{"compound": "LiCu3In2", "space_group": "P63/mmc", "method": "MACE-MPA-0 (machine-learned potential)", "volume [Å³/atom]": 18.7}
{"compound": "ScAlN₂", "space_group": "Cm, no. 8", "method": "SCAN", "calculated smallest direct gap [eV]": 3.767}
{"compound": "In2NAs", "space_group": "R3m", "system": "+1% uniaxial strain along [0001]", "method": "r2SCAN", "volume [Å³/atom]": 21.6}
{"compound": "Bi3AsSe6", "system": "sheet, +1.2% uniaxial strain along a shortest lattice vector", "method": "r2SCAN", "remark": "doubtful", "ionization energy [eV]": 6.10}
{"compound": "SnGeSeTe", "space_group": "P4mm, no. 99", "method": "SevenNet-l3i5 (machine-learned potential)", "remark": "without LO-TO splitting", "highest zone-center phonon frequency [cm-1]": 142}
{"compound": "In5P3As2", "space_group": "I-4m2", "method": "optB88-vdW", "remark": "doubtful: the gap is so narrow that the bands may be crossed or inverted", "calculated smallest direct gap [eV]": 0.102, "observed": "In5P3As2 (alloy, F-43m): band gap 0.93 eV (film, 4 K, photoluminescence)"}
{"compound": "TaVN₂", "space_group": "P6̄, no. 174", "method": "WC", "calculated band gap [eV]": 0.00}
{"compound": "MnCoPdNi", "space_group": "Pmmm, no. 47", "system": "+1% biaxial strain parallel to (001)", "method": "MACE-MPA-0 (machine-learned potential)", "energy relative to the unstrained cell [meV/atom]": 1.566, "mean in-plane stress, positive in tension [GPa]": 1.915}
{"compound": "Mg₂Co₃Ni₃C₂", "space_group": "P4̄m2, no. 115", "method": "PET-OMat-S (machine-learned potential)", "remark": "without LO-TO splitting", "highest zone-center phonon frequency [cm-1]": 678}
{"compound": "W₂Mo₂Se₇Te", "space_group": "Pm, no. 6", "method": "optB88-vdW", "remark": "doubtful", "mean electron effective mass [m_e]": 0.77}
{"compound": "Hf₃ZrO₈", "space_group": "Amm2, no. 38", "method": "PBEsol", "mean electron effective mass [m_e]": 0.90}
{"compound": "Ge₂InSbTe₅", "space_group": "P3̄m1, no. 164", "system": "P3̄m1-type order, 0% pairs of dissimilar atoms", "method": "rev-vdW-DF2", "density of states within about 0.4 eV of the Fermi level [states/eV per atom]": 0.232, "energy relative to the P3m1 order [meV/atom]": -9.756}
{"compound": "TmCo12B6", "space_group": "R-3m", "method": "PBE", "formation energy [eV/atom]": -0.35}
{"compound": "SnSSe", "system": "sheet", "method": "revPBE", "remark": "without LO-TO splitting", "highest zone-center phonon frequency [cm-1]": 306}
{"compound": "MgPbF₆", "space_group": "P4/mmm, no. 123", "system": "at a pressure of 4.5 GPa", "method": "PBEsol", "density of states within about 0.2 eV of the Fermi level [states/eV per atom]": 0.297}
{"compound": "BeAu4S6", "space_group": "R-3m", "method": "PET-MAD-S 1.6 (machine-learned potential)", "formation energy [eV/atom]": -0.13}